First-principles data

rhombohedral PZT 50/50 (R3m) by PBE0 → calculated lowest direct bandgap 5.090 eV
cubic ordered Sc0.25Al0.75N (P-43m), cell parameters taken from GaAl3N4 by GW (G₀W₀@PBE) → calculated lowest direct bandgap 4.888 eV
ordered W0.5Mo0.5Te2, 2D sheet by PBE0@PBE → calculated lowest direct bandgap 2.335 eV
monoclinic silica (C2/c), -1.6% equibiaxial strain in (010) by DFT-HSE06 → calculated lowest direct bandgap 7.442 eV [observed: unstrained SiO2 (P42/mnm): optical gap = 8.75 eV (single crystal, 290 K, optical absorption threshold)]
hexagonal cadmium sulphide, uniaxial strain ∥ [0001]: -1.2% by HSE06@PBE → calculated lowest direct bandgap 2.172 eV [observed: unstrained CdS (P63mc): band gap = 2.42 eV]
trigonal magnesium cadmium zinc oxide (MgCdZnO3) (P3m1), uniaxial strain ∥ [0001]: +3% by GW (G₀W₀@PBE) → calculated lowest direct bandgap 1.049 eV
cubic lead hafnium titanium oxide (Pb2HfTiO6) (Fm-3m), biaxially strained by +2% in the (001) plane, cell otherwise fixed by mBJ → calculated lowest direct bandgap 3.225 eV
monoclinic O6 Si2 Ti1 (C2), +2% equibiaxial strain in (100) by HSE06+D3(BJ)-ATM → calculated lowest direct bandgap 6.117 eV
cubic BTO, -3% equibiaxial strain in (001) by DFT-PBEsol → calculated lowest direct bandgap 1.857 eV [observed: unstrained BaTiO3 (Pm-3m): band gap = 3.41 eV (thermal gap from high-temperature equilibrium conductivity (above 600 C), conductivity minimum vs PO2)]
monoclinic ordered Zr0.25Ti0.75O2 (P2/m) by DFT-PBE → calculated lowest direct bandgap 1.968 eV
monoclinic Cs2 Se4 Si1 (C2/m) by r2SCAN+D4 → calculated lowest direct bandgap 2.253 eV
rhombohedral magnesium germanium nitride (R3m) by DFT-HSE06 → calculated lowest direct bandgap 1.440 eV [observed: MgGeN2 (Pna21): band gap = 4.28 eV (film, optical transmittance)]
LaScO3 (P3m1) by DFT (LDA) → calculated lowest direct bandgap 3.721 eV [observed: LaScO3 (Pnma): band gap = 6.0 eV (onset of optical conductivity)]
baddeleyite-type TiO2 (P21/c) by HSE06+D3(BJ)-ATM → calculated lowest direct bandgap 3.950 eV [observed: TiO2 (anatase, I41/amd): smallest direct gap = 3.98 eV (experiment quoted from earlier work)]
As1 Se3 Sn1, 2D sheet, in-plane uniaxial ε = +4.8%, ⊥ shortest lattice translation by HSE03 → calculated lowest direct bandgap 1.227 eV
3C-SiC (F-43m), +1.5% uniaxial strain along [110] by HSE06@PBE → calculated lowest direct bandgap 5.616 eV [observed: unstrained SiC (cubic, F-43m): smallest direct gap = 6.0 eV (300 K)]
trigonal ordered Hf0.75Zr0.25S2 (P-3m1), cell parameters taken from Hf3TiS8 by DFT-HSE06 → calculated lowest direct bandgap 2.348 eV
tetragonal ordered ZnS0.8Se0.2 (I-4m2) by DFT-PBEsol → calculated lowest direct bandgap 1.812 eV
monoclinic Ge2 S1 Se3 Sn2 (Pm), uniaxial strain ∥ [100]: -2.4% by PBEsol0 → calculated lowest direct bandgap 1.860 eV
Na5Cd2As3 (I4/mmm) by DFT-HSE06 → calculated lowest direct bandgap 0.716 eV
orthorhombic magnesium hafnium oxide (Mg3Hf2O7) (Cmc2_1), +3% equibiaxial strain in (001) by LAK → calculated lowest direct bandgap 4.795 eV
tetragonal lithium sodium oxide (LiNaO) (P4/nmm) by GW (G₀W₀@LDA) → calculated lowest direct bandgap 5.964 eV
orthorhombic Ge1 O8 Si2 Sn1 (Cmm2) by HSE06@PBE → calculated lowest direct bandgap 4.359 eV
monoclinic gallium aluminum arsenide (Ga5AlAs6) (Pm), cell parameters taken from Ga5AlP6 by HSE06@PBE → calculated lowest direct bandgap 1.834 eV
rhombohedral lead mercury telluride (PbHgTe2) (R3m), +2.4% equibiaxial strain in (0001) by GLLB-SC → calculated lowest direct bandgap 0.819 eV
hexagonal ordered W0.5Mo0.5S2 (P-6m2) by PBE0 → calculated lowest direct bandgap 2.800 eV [observed: W0.5Mo0.5S2 (alloy, P63/mmc): smallest direct gap = 1.86 eV (300 K, A exciton transition energy, exciton binding not added)]
rhombohedral cesium gallium niobium bromide (Cs4GaNbBr12) (R-3m), uniaxial strain ∥ [1-100]: +1% by HSE06@PBE → calculated lowest direct bandgap 1.836 eV
trigonal Mg1 S2 Se1 Zn2 (P3m1), +1.5% equibiaxial strain in (0001) by vdW-DF-C09 → calculated lowest direct bandgap 1.722 eV
NiAs-type barium oxide, -1% equibiaxial strain in (0001) by PBE0+SOC → calculated lowest direct bandgap 4.559 eV [observed: unstrained BaO (NaCl type, Fm-3m): smallest direct gap = 3.98 eV (single crystal, 2 K, direct gap at X point)]
orthorhombic Cd1 Mg1 S1 Se1 (Pmm2) by mBJ → calculated lowest direct bandgap 2.937 eV
HfGeO4 (Pmmn) by B3LYP → calculated lowest direct bandgap 2.966 eV
trigonal Ag1 La1 O1 Se1 (P3m1) by DFT-r2SCAN → calculated lowest direct bandgap 0.285 eV